Calculated properties

We ran PET-OMAD-S (machine-learned potential) on wurtzite indium arsenide and found that its bulk modulus is 52 GPa. In the lab, InAs (cubic, F-43m) shows a bulk modulus of 58 GPa.
When zinc-blende GaP in F-43m is calculated with PBE+D3(BJ), the mean electronic relative permittivity is 10.32, the long-wavelength refractive index (mean over directions) is 3.212 and the birefringence (extraordinary less ordinary index) is 0.000. When it is measured, the electronic permittivity is 9.11 (300 K) and the refractive index is 3.31.
When ZrTaSi2 in Pmmn is calculated with rSCAN (remark: doubtful: it includes the strain energy of another functional's geometry), the energy of formation is -0.41 eV per atom.
We ran DFT (PBEsol) on LiInTi2O6 in R3 and found that its mean electron mass is 2.59 electron masses.
When cubic perovskite silver niobate (keeping the NaNbO3 lattice) is calculated with DFT (PBE), the hole mass (harmonic mean over directions) is 1.620 m_e.
When Hg2Sb2Te5 in P-3m1 (P-3m1 order with 43% unlike pairs) is calculated with DFT (r2SCAN), the density of states within about 0.4 eV of the Fermi level is 0.397 states/eV per atom.
We ran DFT (PBE) on eitelite Na2MgC2O6 and found that its volume is 10.9 Å³ per atom. In the lab, Na2MgC2O6 (R-3) shows a volume of 10.54 Å³/atom (diffraction).
When Cr3Si-type triniobium aluminide (+1% isotropic strain within the (110) plane) is calculated with DFT (r2SCAN), the density is 7.276 g/cm³, the mean distance to the nearest neighbour is 2.651 Å, the shortest distance from Nb to its first shell of neighbours is 2.557 Å, the longest distance from Nb to its first shell of neighbours is 3.235 Å and the strain normal to the (110) plane is -1.587 %. When unstrained Nb3Al (A15, Pm-3n) is measured, the density is 7.3 g/cm³.
We ran DFT (PBEsol) on Cs2HfTiBr6 in P-3m1 and found that its energy of formation is -1.51 eV per atom.
When ordered Si0.5Ge0.5 in Pmma (+3% isotropic strain within the (010) plane) is calculated with DFT (PBEsol), the lowest optical phonon at the zone centre (negative if imaginary) is 100.8 cm⁻¹.
We ran DFT (PBEsol) on magnesium silicon nitride (MgSiN2) in R-3m and found that its density is 3.959 g/cm³, its mean distance to the nearest neighbour is 1.985 Å, its lattice constant a is 2.831 Å, its lattice constant c is 14.57 Å and its shortest distance from Mg to another atom is 2.156 Å. When MgSiN2 (R-3m) is measured, a = 2.838, c = 14.558 Å (powder). When MgSiN2 (Pna21) is measured, the density is 3.12 g/cm³ (X-ray density, X-ray powder diffraction).
We ran r2SCAN+D3(BJ) on Li2AgCl3 in Immm (+0.8% isotropic strain within the (100) plane) and found that its computed band gap is 3.25 eV.